| Compound | Space group | Case | experimental value | Functional | Remark | Result |
|---|---|---|---|---|---|---|
| orthorhombic chromium iron hydride (CrFeH) | Pmma | (100) biaxial strain, ε = +0.75% | - | r2SCAN meta-GGA | - | longest distance from Cr to its first shell of neighbours 1.865 Å; strain normal to the (100) plane -0.448 % |
| tetragonal intermetallic MnCoZn₂ | I4/mmm | 6 GPa | - | DFT-LDA | - | density of states within about 0.2 eV of the Fermi level 0.514 states/eV per atom; mean Fermi velocity 4.404 10⁵ m/s; spin polarisation near the Fermi level -38.75 %; largest spin moment on one atom 3.374 μB |
| VMo3B4 | Cmc21 | Cmc21 order with 50% unlike pairs | - | HSE06 hybrid DFT | doubtful: it includes the strain energy of another functional's geometry | formation energy -0.63 eV/atom |
| monoclinic CaTe₂O₅ | C2/c | - | - | MS1 | - | calculated smallest direct gap 3.702 eV |
| L21 TiCo₂Al | - | - | ordered moment 0.35 μB (for Co) | r2SCAN+SOC | - | density of states within about 0.2 eV of the Fermi level 0.296 states/eV per atom; largest spin moment on one atom 0.808 μB; largest orbital moment on one atom, in size 0.016 μB |
| rhombohedral Ga₅PAs₄ | R3̄m | - | - | r2SCAN+D3(BJ) | doubtful | density of states within about 0.2 eV of the Fermi level 0.511 states/eV per atom |
| orthorhombic intermetallic Fe₂Ni₂OsIr₇ | Cmm2 | - | - | HSE06 hybrid DFT | - | magnetic moment 0.85 μB/atom |
| monoclinic auric chloride | P2₁/c | -1.5% uniaxial deformation along [100] | - | evGW0@r2SCAN | - | calculated band gap 3.99 eV |
| monoclinic Lu₂OS₂ | P2₁/c | 7.5 GPa | - | r2SCAN meta-GGA | - | volume 17.1 Å³/atom |
| GeBiSbTe4 | - | sheet, +2.4% biaxial strain in its plane | - | DFT-LDA | doubtful | ionization potential 5.50 eV |
| monoclinic Hg₂Ge₂PAs₃ | C2 | C2 site ordering, fraction of unlike pairs = 42% | - | DFT (PBEsol) | - | volume 24.4 Å³/atom |
| rhombohedral intermetallic UAu₂Sn | R3̄m | - | - | v2-sregTM | - | calculated band gap 0.00 eV |
| trigonal vanadium nickel silicide (VNi₄Si₅) | P3m1 | - | - | HSE12s+SOC | - | calculated band gap 0.00 eV |
| triclinic C₁₀H₁₀AgN₂S₈ | P1̄ | - | - | HISS+SOC | doubtful: the result may owe much to the strain of another method's geometry | calculated band gap 0.00 eV |
| tetragonal Cd₂GeSe₄ | I4̄2m | - | - | r2SCAN meta-GGA | - | electron effective mass 0.19 m_e |
| tetragonal intermetallic Mo₂Ni | I4/mcm | (001) biaxial strain, ε = +1.6% | - | r2SCAN meta-GGA | - | strain normal to the (001) plane -1.518 % |
| orthorhombic Ga₂AsSb | Aem2 | - | - | DFT (PBEsol) | - | formation energy -0.20 eV/atom |
| tetragonal aluminum bismuth telluride (Al₃BiTe₂) | I4/mmm | - | - | LAK | - | density of states within about 0.2 eV of the Fermi level 0.316 states/eV per atom |
| monoclinic lead tin zinc telluride (Pb₂SnZnTe₄) | Pm | - | - | DFT (PBEsol) | doubtful | electron effective mass 0.20 m_e |
| trigonal intermetallic CoPdAu₂In | P3m1 | - | - | r2SCAN meta-GGA | doubtful: it includes the strain energy of another functional's geometry | formation energy -0.06 eV/atom |
| tetragonal CsCoC₄O₄ | I4̄ | (001) biaxial strain, ε = -0.5% | - | r2SCAN meta-GGA | - | volume 18.3 Å³/atom |
| trigonal intermetallic Y₂Pt₃PdGa₂ | P3m1 | - | - | HISS | - | calculated band gap 0.00 eV |
| tetragonal intermetallic LuPt₂Al₂ | P4/nmm | +1% uniaxial deformation along [110] | - | r2SCAN meta-GGA | - | lattice constant a 4.099 Å; lattice constant c 10.61 Å; density 11.53 g/cm³; mean distance to the nearest neighbour 2.588 Å; shortest distance from Al to its first shell of neighbours 2.417 Å; longest distance from Al to its first shell of neighbours 2.528 Å |
| Ta2W2Ru | I4/mmm | - | - | DFT (PBEsol) | - | formation energy -0.20 eV/atom |